Computed values

CoIn (Pm-3m) by WC => N(E) within ~0.2 eV of E_F 0.690 states/eV per atom, average band velocity magnitude at E_F 3.970 10⁵ m/s, spin polarization near E_F 22.28 %, largest single-site spin moment (m_max) 0.495 μ_B
B20 nickel monosilicide, -3% biaxial strain parallel to (001), zero out-of-plane strain by GGA-PBEsol => N(E) within ~0.2 eV of E_F 0.299 states/eV per atom, E_strained − E_unstrained 28.92 meV per atom, direction-averaged in-plane stress σ_ip (positive for tension) -14.70 GPa
tetragonal PdTi2 (P4/nmm) by GGA-PBEsol => N(E) within ~0.2 eV of E_F 1.396 states/eV per atom, isotropically averaged Drude plasma energy 3.679 eV, unscreened plasma energy in the basal plane 4.197 eV, ρ × λ (directional average) 9.553 10⁻¹⁶ Ω m², basal-plane ρλ 7.263 10⁻¹⁶ Ω m², ρ_0λ along c 25.85 10⁻¹⁶ Ω m²
monoclinic Sn2Pd2Ba (C2/m) by LDA => N(E) within ~0.2 eV of E_F 0.560 states/eV per atom
tetragonal InZn2Hf3 (P4/mmm) by LAK => N(E) within ~0.2 eV of E_F 0.792 states/eV per atom
tetragonal Ir4Nb (I4/m) by r²SCAN => N(E) within ~0.2 eV of E_F 0.766 states/eV per atom
HfSn2Te6 (P-3m1) by LDA => N(E) within ~0.2 eV of E_F 0.383 states/eV per atom
trigonal MoNaCsCl6 (P312) by LDA => N(E) within ~0.2 eV of E_F 0.820 states/eV per atom, spin polarization near E_F 100 %, largest single-site spin moment (m_max) 1.819 μ_B
Mn3Ge (Fm-3m) by PBEsol+SOC => N(E) within ~0.2 eV of E_F 0.975 states/eV per atom, largest single-site spin moment (m_max) 2.814 μ_B, maximum absolute local orbital moment 0.017 μ_B [expt.: Mn3Ge (hexagonal, breathing kagome, P63/mmc): ordered moment = 2.2 μB (for Mn, 10 K, polarized neutron diffraction)]
tetragonal CuCoLa2C (P4/mmm) by GGA-PBEsol => N(E) within ~0.2 eV of E_F 0.535 states/eV per atom, Hill-averaged shear modulus G_H 40.69 GPa, E_Hill 107.1 GPa, C11 181.1 GPa, C12 46.39 GPa, C13 33.64 GPa
rhombohedral Ga4PAsSb2 (R3m), at 1.5 GPa by r²SCAN => N(E) within ~0.2 eV of E_F 0.019 states/eV per atom
trigonal TaO2 (tantalum dioxide) (P-3m1) by r²SCAN+D3(BJ) => N(E) within ~0.2 eV of E_F 0.704 states/eV per atom, average band velocity magnitude at E_F 3.099 10⁵ m/s
tetragonal ZnAgAu2 (P4/mmm) by BLYP => N(E) within ~0.2 eV of E_F 0.274 states/eV per atom, average band velocity magnitude at E_F 11.65 10⁵ m/s
Heusler Ga2IrLi by GGA-PBEsol => N(E) within ~0.2 eV of E_F 0.385 states/eV per atom, average band velocity magnitude at E_F 8.162 10⁵ m/s, Hill-averaged shear modulus G_H 43.59 GPa, E_Hill 118.5 GPa, C11 158.5 GPa, C12 130.7 GPa
tetragonal TiTa3CN3 (P4mm) by GGA-PBEsol => N(E) within ~0.2 eV of E_F 0.394 states/eV per atom, Hill-averaged shear modulus G_H 181.2 GPa, E_Hill 460.8 GPa, C11 585.3 GPa, C12 309.5 GPa, C13 127.7 GPa
tetragonal Au3PdTi2 (P4mm) by LDA => N(E) within ~0.2 eV of E_F 0.614 states/eV per atom
trigonal ReMoS3Se (P3m1) by rVV10 => N(E) within ~0.2 eV of E_F 0.487 states/eV per atom, Hill-averaged shear modulus G_H 30.43 GPa, E_Hill 76.38 GPa, C11 155.5 GPa, C12 27.56 GPa, C13 24.70 GPa
hexagonal Li2Ni3Ba (P6/mmm), at the lattice parameters of BaNi3Zn2 by GGA-PBEsol => N(E) within ~0.2 eV of E_F 0.422 states/eV per atom, largest single-site spin moment (m_max) 0.000 μ_B, isotropically averaged Drude plasma energy 2.825 eV, unscreened plasma energy in the basal plane 3.155 eV, c-axis unscreened plasma energy 2.010 eV, ρ × λ (directional average) 21.87 10⁻¹⁶ Ω m²
BaCaZn2Sn2 (P-3m1) by HSE06 => N(E) within ~0.2 eV of E_F 0.104 states/eV per atom, Hill-averaged shear modulus G_H 31.35 GPa, E_Hill 74.40 GPa, C11 108.8 GPa, C12 24.18 GPa, C13 21.55 GPa
La2GaSn (Amm2), on the lattice of Sr2GaSn by GGA-PBEsol => N(E) within ~0.2 eV of E_F 1.083 states/eV per atom, average band velocity magnitude at E_F 2.243 10⁵ m/s, isotropically averaged Drude plasma energy 2.554 eV, ρ × λ (directional average) 20.72 10⁻¹⁶ Ω m²
TiMoSi3C5 (P3m1), -1% biaxial strain in the (0001) plane by MS2 => N(E) within ~0.2 eV of E_F 0.305 states/eV per atom
Sr2NaLaIr (P4/mmm) by r²SCAN-L => N(E) within ~0.2 eV of E_F 0.627 states/eV per atom
cubic PdTa3 (Pm-3n) by HSE06 => N(E) within ~0.2 eV of E_F 0.717 states/eV per atom, Hill-averaged shear modulus G_H 100.2 GPa, E_Hill 261.3 GPa, C11 435.4 GPa, C12 115.6 GPa, C44 72.58 GPa
orthorhombic PdCa2Si (Amm2) by HSE06 => N(E) within ~0.2 eV of E_F 0.416 states/eV per atom, average band velocity magnitude at E_F 4.933 10⁵ m/s
gamma'-molybdenum monocarbide (P6_3/mmc), at 8 GPa by WC => N(E) within ~0.2 eV of E_F 0.348 states/eV per atom
GeSn9 (R3m) by HISS => N(E) within ~0.2 eV of E_F 0.032 states/eV per atom
rhombohedral C2Si3 (R3m) by AM05 => N(E) within ~0.2 eV of E_F 0.143 states/eV per atom
fluorite-type cobalt disilicide, strained +4.5% in shear between [110] and [001] by AM05 => N(E) within ~0.2 eV of E_F 0.350 states/eV per atom, average band velocity magnitude at E_F 7.238 10⁵ m/s
SnGe5C2 (R3m), +0.75% biaxial strain in the (0001) plane by HSE06 => N(E) within ~0.2 eV of E_F 0.060 states/eV per atom, E_strained − E_unstrained 1.336 meV per atom, direction-averaged in-plane stress σ_ip (positive for tension) 1.439 GPa
tetragonal Hf3ZrN4 (I4/mmm), at the lattice parameters of ZrTi3N4 by GGA-PBEsol => N(E) within ~0.2 eV of E_F 0.254 states/eV per atom
tetragonal Ga2AlZr (P4/mmm) by LDA => N(E) within ~0.2 eV of E_F 0.460 states/eV per atom, average band velocity magnitude at E_F 7.017 10⁵ m/s
orthorhombic GaY2Ge (Amm2) by MN12-L => N(E) within ~0.2 eV of E_F 0.666 states/eV per atom, average band velocity magnitude at E_F 3.325 10⁵ m/s